Computed values

Sc3B5AsP7 [Pm]
functional: PET-OMat-S (machine-learned potential)
E<sub>form</sub>: -0.35 eV atom⁻¹

Cr4MoW3N8 [P-3m1]
functional: GGA-PBE
remark: doubtful
E<sub>form</sub>: -0.35 eV atom⁻¹

ε-GaSe
functional: r²SCAN+D3(BJ)
remark: doubtful: it includes the strain energy of another functional's geometry
E<sub>form</sub>: -0.68 eV atom⁻¹
observed: formation enthalpy = -159 kJ/mol (298 K)

CGeSi4 [Imm2]
functional: GGA-PBEsol
E<sub>form</sub>: 0.25 eV atom⁻¹

cubic TaNaKAsO<sub>6</sub> [F-43m, No. 216]
functional: GGA-PBE
E<sub>form</sub>: -1.94 eV atom⁻¹

Sn<sub>2</sub>Ta<sub>2</sub>Se<sub>7</sub>S, freestanding sheet
functional: GGA-PBEsol
E<sub>form</sub>: -0.55 eV atom⁻¹

rhombohedral GaInSSe [R3m, No. 160]
functional: r²SCAN+D3(BJ)
E<sub>form</sub>: -0.69 eV atom⁻¹

BaSrPb6 [Fm-3m]
functional: GGA-PBEsol
E<sub>form</sub>: -0.40 eV atom⁻¹

FeNiS4 [P2/m]
functional: MACE-MPA-0 (machine-learned potential)
E<sub>form</sub>: -0.36 eV atom⁻¹

monoclinic Ga<sub>4</sub>Al<sub>2</sub>Tl<sub>6</sub>S<sub>3</sub>Se<sub>9</sub> [Cm, No. 8]
functional: PBE+D4
remark: doubtful: it includes the strain energy of another functional's geometry
E<sub>form</sub>: -0.34 eV atom⁻¹

cubic Zn<sub>2</sub>KRbF<sub>6</sub> [Fm-3m, No. 225]
functional: GGA-PBE
E<sub>form</sub>: -2.54 eV atom⁻¹

3R-MoSe<sub>2</sub>, freestanding sheet, 1 layer
functional: PBE+D3(BJ)
E<sub>form</sub>: -0.58 eV atom⁻¹

trigonal Ag<sub>5</sub>Li<sub>3</sub> [P3m1, No. 156]
functional: GGA-PBEsol
E<sub>form</sub>: -0.07 eV atom⁻¹

Sn2SeTe [C2/m]
functional: LDA
E<sub>form</sub>: -0.30 eV atom⁻¹

monoclinic PtNiTe<sub>4</sub> [C2/m, No. 12]
functional: PBE+D3(BJ)
E<sub>form</sub>: -0.32 eV atom⁻¹

monoclinic GaIn<sub>3</sub>Se<sub>4</sub> [P2<sub>1</sub>/m, No. 11], freestanding sheet, 1 layer
functional: PBEsol+D3
remark: doubtful: it includes the strain energy of another functional's geometry
E<sub>form</sub>: -0.43 eV atom⁻¹

β-TaNO
functional: GGA-PBEsol
remark: doubtful: it includes the strain energy of another functional's geometry
E<sub>form</sub>: -2.01 eV atom⁻¹

orthorhombic AlCuTa<sub>2</sub> [Pmmm, No. 47]
functional: LDA
remark: doubtful: it includes the strain energy of another functional's geometry
E<sub>form</sub>: -0.04 eV atom⁻¹

InGaSe2 [P-3m1]
functional: r²SCAN+rVV10
remark: doubtful: it includes the strain energy of another functional's geometry
E<sub>form</sub>: -0.63 eV atom⁻¹

tetragonal Sn<sub>3</sub>GaIn<sub>2</sub> [I-4m2, No. 119]
functional: PET-OMAD-S (machine-learned potential)
E<sub>form</sub>: 0.04 eV atom⁻¹

orthorhombic Sn<sub>3</sub>GeO<sub>8</sub> [Immm, No. 71]
functional: SevenNet-l3i5 (machine-learned potential)
E<sub>form</sub>: -1.60 eV atom⁻¹

monoclinic WNbS<sub>3</sub>Se [Cm, No. 8], freestanding sheet, 1 layer
functional: LDA
remark: doubtful: it includes the strain energy of another functional's geometry
E<sub>form</sub>: -1.02 eV atom⁻¹

triclinic Fe<sub>4</sub>Sb<sub>3</sub>AsS<sub>4</sub> [P1, No. 1]
functional: GGA-PBE
remark: doubtful: it includes the strain energy of another functional's geometry
E<sub>form</sub>: -0.36 eV atom⁻¹

carobbiite (KF)
functional: GGA-PBEsol
E<sub>form</sub>: -2.72 eV atom⁻¹
observed: formation enthalpy = -567.3 kJ/mol (298 K)